Simulation summary

According to PBEsol, BaMnF4 (Cmc21) (remark: not the ground state) has a largest local magnetic moment (spin contribution) of 4.291 μB. As measured, it has an ordered moment of 4.8 μB (for Mn, neutron diffraction).
At the PBEsol level, S substituting for Se (site 2 of 2) in Pb2SeTe (P2/m) (1 in 6) (remark: doubtful: the cells may differ in a second way, such as a distortion that only some of them made, so their differences needn't come from the stated change) shows a calculated widest band gap in the vicinity of the Fermi level of 0.261 eV. Experiment gives undoped PbSe0.5Te0.5 (alloy, Fm-3m) a band gap of 0.3 eV (300 K, optical gap).
At the r2SCAN level, Fe2TiO5 (C2/c) shows a largest local magnetic moment (spin contribution) of 3.839 μB.
At the HSE06 level, TiNiSi (P-62m) shows a density of states within about 0.2 eV of the Fermi energy of 0.387 states/eV per atom.
At the vdW-DF-C09 level, Bi4Se3SCl4 (Pm) shows a cell volume per atom of 27 Å3/atom.
According to PET-OMat-S (machine-learned potential), a neutral Sn antisite on the Pt site (Sn_Pt) (next to 3 Lu and 6 Sn) in LuPtSn (P31m) (supercell size: 27 atoms, reference: pure elements) has a formation energy E_f of 3.3 eV.
According to PBEsol, NaAgAlBS4 (C2) (remark: doubtful: the cell and its end members may not have kept one structure) has a formation energy referenced to the I-4 phases of Ag2AlBS4 and Na2AlBS4 of 39.73 meV/atom.
At the WC level, Ta incorporated on the Zr sublattice (Ta_Zr) in ZrAg2 (I4/mmm) (1 out of 9) shows a density of states within about 0.4 eV of the Fermi energy of 0.572 states/eV per atom.
At the PBEsol level, Ti3Pt2NiSi3 (Imm2) (remark: doubtful) shows a me* of 1.49 m0.
At the HSE06 level, the (11-20) Ru2Ir2CuAl3 surface (R-3m) (4.2-Å-thick slab) (remark: doubtful: it includes the strain energy of another functional's geometry) shows a γ_surf of 2.5 J/m^2.
According to vdW-DF3-opt1, the (11-20) surface of Ti3TaIn2C2 (P3m1) (7.8 Å film) (remark: doubtful: it includes the strain energy of another functional's geometry) has a γ_surf of 2.5 J/m^2.
According to PBEsol, Hf incorporated on the Ti sublattice (Hf_Ti) (next to 2 As, 3 Ga and 10 Ti) in Ti10Ga3As3 (P-62m) (1 out of 20) has a density of states within about 0.4 eV of the Fermi energy of 0.750 states/eV per atom.
At the r2SCAN level, Mo5Cr3N8 (P3m1) shows a density of states within about 0.4 eV of the Fermi energy of 0.530 states/eV per atom.
According to r2SCAN, the (1 0 0) BaRuZnP surface (P4/nmm) (5.9-Å-thick slab) has a mean nearest-neighbor separation of 2.593 Å, a film thickness measured between the outermost atomic centers of 4.469 Å and a smallest interatomic separation of 2.271 Å.
According to SOGGA, a sheet of TaCo2Te3 (P21/m) (2 layers) has a magnetic moment of 0.3 μB/atom.
According to MGGAC, the (1 1 0) Ta4Ru surface (I4/m) (15.3-Å-thick slab) has a work function of 4.1 eV.